Computed values

With DFT-r2SCAN, we obtain for the (010) surface of W5Mo [Cmmm] (8.9 Å film) an average DOS within approximately ±0.2 eV of the Fermi level of 0.616 states/eV per atom.

With MACE-MPA-0+D3(BJ) (machine-learned potential), we obtain for YSc2AlO6 [R3] an elastic stiffness c44 of 81.25 GPa, a maximum phonon frequency at Γ (simulation cell) of 649.4 cm-1, an energy of mixing ΔE_mix (reference states: YAl3O6 and YSc3O6, both in space group R3) of 45.31 meV/atom, a Poisson's ratio from the Hill-averaged bulk and shear moduli of 0.303, a longitudinal sound velocity v_l (polycrystalline) of 8.078 km s⁻¹ and a transverse acoustic velocity v_T in polycrystalline form of 4.297 km s⁻¹.

Calculations on a tellurium dopant on a phosphorus site in hexagonal trisodium phosphide [P63/mmc] (site fraction 1/6) with DFT-PBEsol (remark: doubtful) yield a substitution energy of -0.60 eV.

With DFT (LDA), we obtain for the HfZrC(100) surface [Pmn21] (5.0 Å thick) a γ_surf of 2.81 J m-2.

With optB88-vdW, we obtain for molybdenum [Im-3m] a mean atomic volume of 16.0 A^3/atom. Experiment gives it a volume of 15.59 Å³/atom (diffraction).

With DFT-PBE, we obtain for ScPdZnAl [F-43m] a calculated E_gap of 0.00 eV.

With MACE-MPA-0 (machine-learned potential), we obtain for ordered LiTa0.5Nb0.5O3 [C2] (remark: doubtful: the cell and its end members may not have kept one structure) an energy of mixing ΔE_mix (reference states: LiNbO3 and LiTaO3, both in space group C2/m) of -1.624 meV/atom.

Calculations on Cd9TeSe8 [Cm] (dopants on nearby sites) with DFT-PBEsol (remark: doubtful: it includes the strain energy of another functional's geometry) yield a defect pairing energy (negative when pairing is favourable) of 0.006 eV.